Crystal & Symmetry & Case & Method & Remark & Result & experimental value \\
\hline
gallium monoselenide (GaSe) & No. 187 & two-dimensional structure, 1 layer thick & PBEsol+D3(BJ) & - & CBM depth below vacuum 3.91 eV & GaSe (phase not stated): electron affinity = 3.35 eV \\
ordered InSe0.5S0.5 & No. 160 & two-dimensional structure, 1 layer thick & PBE+D3(BJ) & - & formation energy per atom -0.48 eV atom⁻¹ & - \\
Co2Al & No. 164 & (11-20)-oriented surface, d_slab = 7.9 Å & DFT (PBEsol) & - & surface energy γ 2.39 J/m2 & - \\
Pt2GeSi & Pmn21 & - & DFT (PBEsol) & - & formation energy per atom -0.62 eV atom⁻¹ & - \\
SnGeSeTe & No. 160 & (11-20)-oriented surface, d_slab = 6.4 Å & HSE06@PBE & - & calculated bandgap 0.94 eV & - \\
CuAu-ordered copper indium selenide & - & - & DFT-LDA & doubtful & G_VRH 23.46 GPa; modulus of elasticity (Hill average) 63.19 GPa; C11 107.8 GPa; C12 39.59 GPa; C13 58.69 GPa; C33 88.49 GPa & CuInSe2 (I-42d): shear modulus = 21.81 GPa (polycrystal, 295 K, from pulse-echo speeds of sound); CuInSe2 (chalcopyrite, I-42d): Young's modulus = 68.8 GPa (ultrasound) \\
sodium tetrathioarsenate (Na3AsS4) & No. 114 & (001)-oriented surface, d_slab = 18.0 Å & rev-vdW-DF2 & doubtful: it includes the strain energy of another functional's geometry & surface energy γ 0.42 J/m2 & - \\
iridium sesquiselenide (Ir2Se3) & No. 60 & (010)-oriented surface, d_slab = 12.6 Å & MACE-MPA-0 (machine-learned potential) & - & surface energy γ 0.64 J/m2 & - \\
α-quartz germanium(IV) oxide & - & neutral vacant germanium site (Va_{Ge}), calculated in a cell of 27 atoms & DFT (PBEsol) & - & total magnetization of the cell 4 μ_B & - \\
rhombohedral germanium(II) selenide & - & two-dimensional structure, 1 layer thick & DFT-LDA & - & calculated Eg^dir 2.433 eV & GeSe (Pnma): smallest direct gap = 1.52 eV (nanostructure, 4 layers, diffuse reflectance) \\
CdTiCl6 & No. 5 & two-dimensional structure, 1 layer thick & HSEsol & - & calculated Eg^dir 3.360 eV & - \\
boron nitride (BN) & No. 187 & two-dimensional structure, layer count 2 & rSCAN & doubtful & CBM depth below vacuum 1.09 eV & BN (cubic, F-43m): electron affinity = -0.3 eV \\
ordered Cs0.5Rb0.5O & No. 44 & (100)-oriented surface, d_slab = 6.3 Å & DFT (PBE) & - & E_vac − E_VBM 1.93 eV & - \\
AlB3N4 & No. 187 & - & rVV10 & doubtful: the cell and its end members may not have kept one structure & mixing enthalpy with respect to P-6m2 BN and P-6m2 AlN 596.0 meV/atom & - \\
ScAu2In & Fm-3m & - & WC & - & electronic density of states near the Fermi level (within about 0.2 eV) 0.459 states/eV per atom; average electron speed at the Fermi level 7.223 10⁵ m/s & - \\
wurtzite magnesium telluride & - & bismuth substituting for tellurium (Bi_{Te}), (0001)-oriented, in-plane biaxial strain of -0.5%, 1 of 18 sites doped & DFT (PBE) & - & substitution energy 2.67 eV & - \\
Mg4Zn4Te7Se & No. 6 & - & PET-OMat-S+D3(BJ) (machine-learned potential) & - & bulk modulus K 42 GPa & - \\
magnesium metasilicate (MgSiO3) & No. 12 & (100)-oriented surface, d_slab = 18.8 Å & PBE+D4 & doubtful: it includes the strain energy of another functional's geometry & surface energy γ 0.35 J/m2 & - \\
Sr3In & No. 225 & - & PET-MAD-S 1.6 (machine-learned potential) & - & bulk modulus K 20 GPa & - \\
β-hafnium nitride iodide & - & yttrium substituting for hafnium (Y_{Hf}), 1-in-8 replacement & r2SCAN+D3(BJ) & - & a-axis lattice constant 3.683 Å; c-axis length 32.08 Å; average bond length at the dopant site (4 nearest neighbors) 2.322 Å; volumetric strain based on volume per atom 2.088 % & - \\
Na4AgCl5 & No. 12 & tellurium substituting for chlorine (Te_{Cl}) (site 3 of 3), 1-in-15 replacement & DFT (PBE) & - & total magnetization of the cell 0.998 μ_B; maximum spin magnetic moment on a single atom 0.274 μ_B & - \\
MnP-type nickel monosilicide & - & (001)-oriented surface, d_slab = 8.3 Å & DFT (PBE) & doubtful: it includes the strain energy of another functional's geometry & surface energy γ 1.90 J/m2 & - \\
Mo2SBr2 & No. 63 & tellurium substituting for bromine (Te_{Br}) (2-fold site), 1-in-12 replacement & r2SCAN+D3(BJ) & - & a-axis lattice constant 17.50 Å; length of lattice vector b 6.620 Å; c-axis length 12.00 Å; average bond length at the dopant site (2 nearest neighbors) 2.772 Å; volumetric strain based on volume per atom 0.719 % & - \\
ordered Mg0.5Cd0.5Te & No. 160 & neutral magnesium-on-cadmium antisite defect (Mg_{Cd}), 28-atom simulation cell, with respect to the elemental phases & DFT-LDA & doubtful: it includes the strain energy of another functional's geometry & defect formation enthalpy ΔHf -0.89 eV & - \\